## wurtzite gallium(III) arsenide
PBE+D3 results
bulk elastic modulus: 67 GPa
experimental value: GaAs (F-43m): bulk modulus = 75.3 GPa (293 K)

## trigonal CoFeO₂ in P3m1, uniaxial strain ε = +0.75% along [0001]
DFT (PBEsol) results
magnetization M: 1.75 Bohr magnetons per atom

## Sr2NbZrO6 in P4/mmm
DFT (r2SCAN) results
mean density of states in a window of roughly ±0.2 eV centred on E_F: 0.228 states/eV per atom

## CSi3 in P-4m2, at 6 GPa
DFT (PBE) results
calculated band gap: 0.00 eV

## cubic ordered HfSn₀.₇₅Ge₀.₂₅ in P-43m
DFT (PBEsol) results
formation energy: 0.71 eV/atom

## rhombohedral ordered CdSe₀.₅Te₀.₅ in R3m
PBE0@PBE results
calculated band gap: 1.60 eV

## LaGd3S6 in P3m1
DFT (PBE) results
magnetization M: 2.10 Bohr magnetons per atom

## orthorhombic Co₃Pd₃Si₂ in Pmmm
DFT (PBEsol) results
formation energy: -0.27 eV/atom

## monoclinic GeSi₂O₆ in C2, +1.6% axial strain along [001] at fixed cross-section
DFT (PBEsol) results
strain-induced change in total energy: 0.855 meV/atom
stress along the uniaxial loading direction (positive for tension): 1.578 GPa

## monoclinic hafnium dioxide in P2₁/c, (001)-plane biaxial strain: +1.5%
HSE06@PBE results
calculated direct gap E_g,dir: 5.862 eV
experimental value: unstrained HfO2 (monoclinic, P21/c): smallest direct gap = 5.61 eV (powder, 300 K, diffuse reflectance)

## α-cristobalite silicon dioxide in P4₃2₁2, at 10 GPa
DFT (LDA) results
electron effective mass m*: 0.46 m0
experimental value: SiO2 (amorphous): electron mass = 0.5 m_e (film, tunnelling effective mass, thermally grown thin oxide, Fowler-Nordheim tunnelling)

## NbP in Fm-3m
DFT (PBEsol) results
bulk elastic modulus: 184 GPa
experimental value: NbP (I41md): bulk modulus = 207 GPa (synchrotron XRD in a diamond anvil cell)